tetragonal BiOCl in #129, pressure: 4 GPa
functional: PBE+D3(BJ)
volume: 18 Å³/atom
experiment: BiOCl (P4/nmm) at ambient pressure: volume = 18.52 Å³/atom (diffraction)